Simulation summary

La2Y2N3F3 (Pm) by SevenNet-0 (machine-learned potential) => V/N 17.4 A^3/atom
Mg₂Co₃Cu₃C₂ (P4̄m2), at p = 7.5 GPa by r²SCAN => V/N 10.7 A^3/atom
TiNbCo₄Al₂ (Pmm2), +1% uniaxial strain parallel to [001] by PET-OMat-S (machine-learned potential) => V/N 13.0 A^3/atom
Sc₃AlN₄ (Pm) by PBE => V/N 12.8 A^3/atom
AlCu (P6̄m2), -1% uniaxial strain parallel to [11̄00] by EAM (force field) => V/N 12.8 A^3/atom; vs experiment: unstrained AlCu (C2/m): volume 14.03 Å³/atom (diffraction)
ScF₃ (Pm3̄m) by r²SCAN => V/N 16.5 A^3/atom; vs experiment: volume 16.15 Å³/atom (300 K, diffraction)
Ge4S2SeTe (Pm) by rev-vdW-DF2 => V/N 23.5 A^3/atom
Cu₂O (Pn3̄m), +3% uniaxial strain parallel to [111] by rigid-ion Morse (force field) => V/N 13.0 A^3/atom; vs experiment: unstrained Cu2O (Pn-3m): volume 12.96 Å³/atom (diffraction)
Ge₅Si (P3m1) by SevenNet-l3i5 (machine-learned potential) => V/N 23.1 A^3/atom
MoRu₂Ni (P6̄m2) by PBEsol => V/N 13.2 A^3/atom
TiCd (R-3m) by PBEsol => V/N 18.1 A^3/atom; vs experiment: TiCd (P4/nmm): volume 18.88 Å³/atom (diffraction)
GdPd (Cmcm) by PET-OMat-S (machine-learned potential) => V/N 23.4 A^3/atom; vs experiment: volume 22.41 Å³/atom (diffraction)
wurtzite InSb by r²SCAN => V/N 35.2 A^3/atom; vs experiment: InSb (F-43m): volume 33.98 Å³/atom (diffraction)
PtCdSeTe (P4/mmm) by r²SCAN => V/N 22.2 A^3/atom
CSi₉ (R3m) by PBE => V/N 18.5 A^3/atom
K₂AuF₄ (C2/m), starting from the C2/m structure by r²SCAN => V/N 17.4 A^3/atom